Simulation summary

Within AM05, CsCl-type YAu is found to have a density of states within about 0.2 eV of the Fermi level of 0.599 states/eV per atom, a mean Fermi velocity of 6.165 10⁵ m/s, a Drude plasma energy (mean over directions) of 5.436 eV and a resistivity times mean free path, ρλ (mean over directions) of 11.67 10⁻¹⁶ Ω m².
tetragonal Ti₂IrAl in P4/mmm, #123 was studied in GGA-PBE, where its density of states within about 0.2 eV of the Fermi level equals 1.003 states/eV per atom and its mean Fermi velocity equals 3.127 10⁵ m/s.
AlB2-type yttrium diboride (at 3 GPa) was studied in BLYP, where its density of states within about 0.2 eV of the Fermi level equals 0.321 states/eV per atom, its mean Fermi velocity equals 5.909 10⁵ m/s, its Drude plasma energy (mean over directions) equals 5.023 eV, its Drude plasma energy (in the basal plane) equals 5.189 eV, its Drude plasma energy (along c) equals 4.675 eV and its resistivity times mean free path, ρλ (mean over directions) equals 12.06 10⁻¹⁶ Ω m².
rhombohedral W₃Re₂ in R3̄m, #166 was studied in GGA-PBE, where its density of states within about 0.2 eV of the Fermi level equals 0.699 states/eV per atom.
Within GGA-PBE, RuRh in P-3m1 is found to have a density of states within about 0.2 eV of the Fermi level of 1.009 states/eV per atom, a mean Fermi velocity of 4.551 10⁵ m/s, a Drude plasma energy (mean over directions) of 7.557 eV, a Drude plasma energy (in the basal plane) of 8.012 eV, a Drude plasma energy (along c) of 6.551 eV and a resistivity times mean free path, ρλ (mean over directions) of 4.896 10⁻¹⁶ Ω m².
Within r²SCAN, trigonal CuRu₃Al₂ in P3̄m1, #164 (on the lattice of NbRu3Al2) is found to have a density of states within about 0.2 eV of the Fermi level of 1.143 states/eV per atom, a Drude plasma energy (mean over directions) of 4.393 eV, a Drude plasma energy (in the basal plane) of 4.651 eV, a Drude plasma energy (along c) of 3.826 eV, a resistivity times mean free path, ρλ (mean over directions) of 8.287 10⁻¹⁶ Ω m² and a resistivity times mean free path, ρλ (in the basal plane) of 7.584 10⁻¹⁶ Ω m².
TiNb2CN2 in I4/mmm was studied in RPBE, where its density of states within about 0.2 eV of the Fermi level equals 0.356 states/eV per atom.
full-Heusler HfNi2Sn in Fm-3m was studied in LDA, where its density of states within about 0.2 eV of the Fermi level equals 0.499 states/eV per atom and its mean Fermi velocity equals 4.104 10⁵ m/s.
Within GGA-PBEsol, Ir2RhAg in P3m1 is found to have a density of states within about 0.2 eV of the Fermi level of 0.945 states/eV per atom, a mean Fermi velocity of 4.587 10⁵ m/s, a shear modulus (Hill average) of 111.6 GPa, a Young's modulus (Hill average) of 293.5 GPa, an elastic constant C11 of 513.1 GPa and an elastic constant C12 of 180.3 GPa.
Experiment gives MgB2 (P6/mmm) a plasma energy of 6.3 eV (roughly, along c, from the spectral weight below 1.7 eV, at room temperature, by ellipsometry and reflectivity, on a single crystal). Experiment gives unstrained MgB2 (P6/mmm) a plasma energy of 6.3 eV (in the basal plane, 295 K, ellipsometry and reflectivity). Within GGA-PBE, hexagonal magnesium diboride (-0.8% uniaxial strain along [0001]) is found to have a density of states within about 0.2 eV of the Fermi level of 0.234 states/eV per atom, a mean Fermi velocity of 8.383 10⁵ m/s, a Drude plasma energy (mean over directions) of 7.064 eV, a Drude plasma energy (in the basal plane) of 7.124 eV, a Drude plasma energy (along c) of 6.942 eV and a resistivity times mean free path, ρλ (mean over directions) of 9.075 10⁻¹⁶ Ω m².
SrIr2 in Fd-3m was studied in GGA-PBEsol, where its density of states within about 0.2 eV of the Fermi level equals 1.006 states/eV per atom, its Drude plasma energy (mean over directions) equals 3.382 eV and its resistivity times mean free path, ρλ (mean over directions) equals 13.18 10⁻¹⁶ Ω m².
TaNbMoC2 in R3m was studied in LDA, where its density of states within about 0.2 eV of the Fermi level equals 0.503 states/eV per atom.